According to r2SCAN+rVV10, V6O11 (P-1) has a volume per atom of 9.9 A^3/atom. As measured, V6O11 (P-1) has a volume of 10.00 Å³/atom (diffraction).